First-principles data

PBEsol predicts that marcasite-type osmium diphosphide (+1% uniaxial strain along [100]) (remark: without LO-TO splitting) has a maximum zone-center phonon frequency (no LO-TO splitting) of 534 1/cm.
PET-OMAD-S+D3(BJ) (machine-learned potential) gives ScInTe3 (P3m1) (remark: without LO-TO splitting) a maximum zone-center phonon frequency (no LO-TO splitting) of 300 1/cm.
r2SCAN gives B2 AlIr (Pm-3m) (remark: without LO-TO splitting) a maximum zone-center phonon frequency (no LO-TO splitting) of 296 1/cm.
rigid-ion Morse (force field) gives ZrSiO4 (zirconium(IV) silicate) (F-43m, cubic) (remark: without LO-TO splitting) a maximum zone-center phonon frequency (no LO-TO splitting) of 1073 1/cm. As measured, ZrSiO4 (zircon, tetragonal, I41/amd) has a highest zone-centre phonon of 1008 cm⁻¹ (Raman spectroscopy).
PET-MAD-S 1.6 (machine-learned potential) predicts that Ni2NF (P-4m2, tetragonal) (remark: without LO-TO splitting) has a maximum zone-center phonon frequency (no LO-TO splitting) of 844 1/cm.
PBE gives PbGe2C3 (P3m1, trigonal) (remark: without LO-TO splitting) a maximum zone-center phonon frequency (no LO-TO splitting) of 714 1/cm.
PET-MAD-S 1.6 (machine-learned potential) gives CuInTe2 (R-3m) (remark: without LO-TO splitting) a maximum zone-center phonon frequency (no LO-TO splitting) of 145 1/cm.
LDA predicts that Ga2TeSe (R3m) (-2% biaxial strain in the (0001) plane) (remark: without LO-TO splitting) has a maximum zone-center phonon frequency (no LO-TO splitting) of 309 1/cm.
PBEsol gives the Ni-Ru-Zn compound NiRu2Zn (P4/mmm, tetragonal) (remark: without LO-TO splitting) a maximum zone-center phonon frequency (no LO-TO splitting) of 267 1/cm.
GFN1-xTB (tight binding) predicts that altaite (lead monotelluride) (-1.5% uniaxial strain along [111]) (remark: without LO-TO splitting) has a maximum zone-center phonon frequency (no LO-TO splitting) of 30 1/cm. Experiment gives unstrained PbTe (Fm-3m) a highest zone-centre phonon of 31.7 cm⁻¹ (a transverse optical mode, at 300 K).
GFN1-xTB (tight binding) gives tin germanide (SnGe) (P6_3mc, hexagonal) (-0.8% uniaxial strain along [11-20]) (remark: without LO-TO splitting) a maximum zone-center phonon frequency (no LO-TO splitting) of 238 1/cm.
PBE+D4 gives InAlAsSb (Pmm2) (+1% biaxial strain in the (001) plane) (remark: without LO-TO splitting) a maximum zone-center phonon frequency (no LO-TO splitting) of 322 1/cm.
Tersoff (force field) gives SiGe (P-6m2, hexagonal) (remark: without LO-TO splitting) a maximum zone-center phonon frequency (no LO-TO splitting) of 502 1/cm. In experiments on Si0.5Ge0.5 (diamond-type random alloy, Fd-3m), the highest zone-centre phonon is 490 cm⁻¹ (film, 300 K, Raman scattering).
MACE-MPA-0 (machine-learned potential) gives magnesium cadmium tin selenide (MgCdSn8Se10) (P3m1, trigonal) (remark: without LO-TO splitting) a maximum zone-center phonon frequency (no LO-TO splitting) of 240 1/cm.
AM05 predicts that the Th-Pd-Sn compound ThPdSn (F-43m, cubic) (on the lattice of ThNiSn) (remark: without LO-TO splitting) has a maximum zone-center phonon frequency (no LO-TO splitting) of 167 1/cm.
r2SCAN gives SnP3 (R-3m) (+4.5% uniaxial strain along [0001]) (remark: without LO-TO splitting) a maximum zone-center phonon frequency (no LO-TO splitting) of 421 1/cm.
PBE gives SiO2 (silicon(IV) oxide) (Imma, orthorhombic) (remark: without LO-TO splitting) a maximum zone-center phonon frequency (no LO-TO splitting) of 1214 1/cm. In experiments on SiO2 (P42/mnm), the highest zone-centre phonon is 966.2 cm⁻¹ (Raman).
CHGNet 0.3.0+D3(BJ) (machine-learned potential) predicts that InS (indium(II) sulfide) (C2/m, monoclinic) (+3% biaxial strain in the (010) plane) (remark: doubtful: it relaxed to a cell whose proportions differ from the given one's by over 8%; without LO-TO splitting) has a maximum zone-center phonon frequency (no LO-TO splitting) of 167 1/cm. Experimentally, unstrained InS (Pnnm) has a highest zone-centre phonon of 317.6 cm⁻¹ (single crystal, 300 K, Raman scattering).
PBE predicts that the Cu-Ni-In compound Cu2NiIn (F-43m, cubic) (remark: without LO-TO splitting) has a maximum zone-center phonon frequency (no LO-TO splitting) of 202 1/cm.
PBEsol predicts that Mg2Cd2Se3Te (P3m1, trigonal) (remark: without LO-TO splitting) has a maximum zone-center phonon frequency (no LO-TO splitting) of 308 1/cm.
rigid-ion Morse (force field) gives SnGeO4 (Cmmm, orthorhombic) (+0.5% uniaxial strain along [100]) (remark: without LO-TO splitting) a maximum zone-center phonon frequency (no LO-TO splitting) of 913 1/cm.
MACE-MPA-0 (machine-learned potential) predicts that the Fe-Pd compound Fe4Pd (Fmmm, orthorhombic) (remark: without LO-TO splitting) has a maximum zone-center phonon frequency (no LO-TO splitting) of 261 1/cm.
PBEsol gives cubic perovskite CsCaCl3 (Pm-3m) (remark: without LO-TO splitting) a maximum zone-center phonon frequency (no LO-TO splitting) of 267 1/cm.
MACE-MPA-0 (machine-learned potential) gives Mg2ZrTiO6 (Fm-3m) (remark: without LO-TO splitting) a maximum zone-center phonon frequency (no LO-TO splitting) of 889 1/cm.
LDA predicts that Al4P3As (I-42m, tetragonal) (remark: without LO-TO splitting) has a maximum zone-center phonon frequency (no LO-TO splitting) of 438 1/cm.
PET-OMAD-S (machine-learned potential) predicts that w-boron nitride (-1% biaxial strain in the (10-10) plane) (remark: without LO-TO splitting) has a maximum zone-center phonon frequency (no LO-TO splitting) of 1144 1/cm. Experiment gives unstrained BN (hexagonal, AA' stacking, P63/mmc) a highest zone-centre phonon of 1366 cm⁻¹ (Raman spectroscopy).
PBEsol gives a sheet of MoS2 (+3% uniaxial strain along a shortest lattice vector, other dimensions held) (remark: without LO-TO splitting) a maximum zone-center phonon frequency (no LO-TO splitting) of 467 1/cm.
MACE-MPA-0 (machine-learned potential) predicts that Zn4SSeTe2 (P2/m) (remark: without LO-TO splitting) has a maximum zone-center phonon frequency (no LO-TO splitting) of 184 1/cm.
PBEsol gives sodium magnesium lanthanum antimonide (NaMg4LaSb4) (P2/m, monoclinic) (remark: without LO-TO splitting) a maximum zone-center phonon frequency (no LO-TO splitting) of 259 1/cm.
MACE-MPA-0+D3(BJ) (machine-learned potential) predicts that WMoSe2Te2 (P3m1, trigonal) (remark: without LO-TO splitting) has a maximum zone-center phonon frequency (no LO-TO splitting) of 310 1/cm.
PBEsol gives ZnGeN2 (R3m) (remark: without LO-TO splitting) a maximum zone-center phonon frequency (no LO-TO splitting) of 767 1/cm. In experiments on ZnGeN2 (Pna21), the highest zone-centre phonon is 785.9 cm⁻¹ (single crystal, polarized micro-Raman).
PET-OMat-S (machine-learned potential) gives magnesium nickel scandium oxide (MgNiSc4O8) (F-43m, cubic) (remark: without LO-TO splitting) a maximum zone-center phonon frequency (no LO-TO splitting) of 605 1/cm.